Volume: calculated and measured

Li2RhGa (F-43m)
- calculated, PBE: 13.46 Å³/atom
- calculated, r2SCAN: 13.11 Å³/atom
- calculated, PBEsol: 12.95 Å³/atom
- lab: 13.72 Å³/atom (diffraction)

PtTe (P63/mmc)
- calculated, HSE06: 21.56 Å³/atom
- calculated, r2SCAN: 21.89 Å³/atom
- calculated, PBE: 22.21 Å³/atom
- lab: 19.93 Å³/atom (diffraction)

Er5Ni3Al3Ge4 (Pmmn)
- calculated, r2SCAN: 17.95 Å³/atom
- lab: 18.06 Å³/atom (295 K, diffraction)

C4H10NO5Re (Pca21)
- calculated, rVV10: 9.264 Å³/atom
- calculated, MACE-MPA-0+D3(BJ) (machine-learned potential): 9.84 Å³/atom
- calculated, HSE06+D3: 9.455 Å³/atom
- lab: 9.40 Å³/atom (100 K, diffraction)

C16H18Cu3N2O18P4 (P-1)
- calculated, r²SCAN+rVV10: 9.71 Å³/atom
- lab: 10.15 Å³/atom (295 K, diffraction)

C6H8N10O10 (P-1)
- calculated, r²SCAN+rVV10: 9.66 Å³/atom
- calculated, rVV10: 9.956 Å³/atom
- calculated, r²SCAN+D3(BJ): 9.848 Å³/atom
- lab: 10.11 Å³/atom (173 K, diffraction)

Na6Si2Se7 (C2/c)
- calculated, r²SCAN+rVV10: 25.15 Å³/atom
- calculated, r2SCAN: 25.61 Å³/atom
- lab: 25.80 Å³/atom (diffraction)

UH4C8O6 (P-1)
- calculated, r²SCAN+rVV10: 11.46 Å³/atom
- lab: 11.97 Å³/atom (293 K, diffraction)

ZrO2 (Fm-3m)
- calculated, LDA: 10.46 Å³/atom
- calculated, CHGNet 0.3.0 (machine-learned potential): 11.39 Å³/atom
- calculated, AM05: 10.84 Å³/atom
- lab: 10.99 Å³/atom (diffraction)
- lab: 11.34 Å³/atom (diffraction)

NaAlAs2O7 (P21/c)
- calculated, r2SCAN: 11.67 Å³/atom
- lab: 11.63 Å³/atom (292 K, diffraction)

Ag3P11 (Cm)
- calculated, r2SCAN: 20.54 Å³/atom
- calculated, HSE06: 20.67 Å³/atom
- calculated, PBEsol: 19.8 Å³/atom
- lab: 20.31 Å³/atom (diffraction)

Yb2CdSb2 (Cmc21)
- calculated, r²SCAN+rVV10: 27.71 Å³/atom
- lab: 28.87 Å³/atom (120 K, diffraction)